| formula | symmetry | system | lab value | method | remark | result |
|---|---|---|---|---|---|---|
| hexagonal ordered Ta0.5Nb0.5N | P-6m2, no. 187 | - | - | PET-OMat-S (machine-learned potential) | - | bulk modulus 331 GPa |
| trigonal MgZn2O3 | P3m1, no. 156 | - | MgZn2O3 (alloy, P63mc): band gap = 3.99 eV (film, optical transmission) | HSE06@PBE | - | theoretical band gap 3.00 eV |
| Pb3ZrTi2O9 | P4/mmm | - | - | r2SCAN meta-GGA | - | mean electron effective mass 0.79 electron masses |
| trigonal PbZnSSe | P3m1, no. 156 | external pressure of 2 GPa | - | PET-OMat-S (machine-learned potential) | - | volume 27.7 Å³ per atom |
| monoclinic K2FeCoSe4 | C2, no. 5 | (001) in-plane biaxial strain of +2.4%, no out-of-plane cell relaxation | - | DFT (PBE) | - | net magnetic moment 0.13 μB per atom |
| orthorhombic ordered Sn0.5Si0.5O2 | Cmmm, no. 65 | - | - | PBEsol+U | - | volume 10.1 Å³ per atom |
| tetragonal AgAuCo2In8 | P422, no. 89 | - | - | DFT (PBEsol) | - | spin polarisation near the Fermi level -5.62 %; largest spin moment on one atom 0.155 μB |
| hexagonal LiPbSi | P6_3/mmc, no. 194 | - | - | r2SCAN meta-GGA | - | lowest optical phonon at the zone centre (negative if imaginary) 48.37 cm⁻¹ |
| monoclinic ordered Sn1.5Si0.5Pb | Cm, no. 8 | - | - | PET-OMat-S (machine-learned potential) | without LO-TO splitting | highest zone-center phonon frequency 292 cm⁻¹ |
| monoclinic Ni4Au2Ge7 | C2/m, no. 12 | - | - | DFT (PBE) | - | net magnetic moment 0.00 μB per atom |
| tetragonal CoAl3 | P4/mmm, no. 123 | +2.4% axial strain along [100] at fixed cross-section | - | DFT (PBE) | - | theoretical band gap 0.00 eV |
| tetragonal Fe6CoPt5 | P4/mmm, no. 123 | - | - | DFT (PBEsol) | - | density of states within about 0.4 eV of the Fermi level 0.816 states/eV per atom; spin polarisation near the Fermi level -40.72 %; largest spin moment on one atom 2.867 μB |
| cubic ordered Ca0.5Sr0.5TiO3 | Fm-3m, no. 225 | - | - | rigid-ion Morse (force field) | - | volume 11.7 Å³ per atom |
| demicheleite-(Br) (BiSBr) | Pnma, no. 62 | uniaxially strained by -2.4% along [001] | - | PET-OMAD-S+D3(BJ) (machine-learned potential) | - | energy relative to the unstrained cell 1.569 meV/atom; uniaxial stress, positive in tension -0.848 GPa |
| Ta2O5 | Cmmm | - | Ta2O5 (phase not stated): density = 8.2 g/cm³ (printed as specific gravity) | DFT (PBE) | - | lattice constant a 3.871 Å; lattice constant b 13.15 Å; lattice constant c 3.891 Å; density 7.410 g/cm³; mean distance to the nearest neighbour 1.949 Å |
| trigonal ordered Hf0.5Zr0.5S2 | P-3m1, no. 164 | - | - | HSEsol | - | theoretical smallest direct gap 2.234 eV |
| Sn2PtS2Se4 | - | sheet, +0.8% biaxial strain in its plane | - | GLLB-SC | - | theoretical band gap 1.84 eV |
| hexagonal Fe3TlTe3 | P6_3/m, no. 176 | - | - | DFT (PBE) | - | formation energy -0.13 eV per atom |
| AuSb2GaSe5 | P3m1 | - | - | optB88-vdW | - | density of states within about 0.2 eV of the Fermi level 0.242 states/eV per atom |
| hexagonal La2O3 | - | - | highest zone-centre phonon = 408 cm⁻¹ (single crystal, Raman spectroscopy) | WC | without LO-TO splitting | highest zone-center phonon frequency 441 cm⁻¹ |
| monoclinic HfVSe4 | P2/m, no. 10 | - | - | r2SCAN meta-GGA | - | net magnetic moment 0.19 μB per atom |
| In4Sb3As | P-43m | - | - | RPBE | - | volume 36.2 Å³ per atom |
| tetragonal Nd2HgGeO6 | P4/mmm, no. 123 | - | - | DFT (PBEsol) | - | net magnetic moment 0.67 μB per atom |
| rhombohedral ordered GaTe0.5S0.5 | R-3m, no. 166 | - | - | MACE-MPA-0 (machine-learned potential) | - | volume 22.5 Å³ per atom |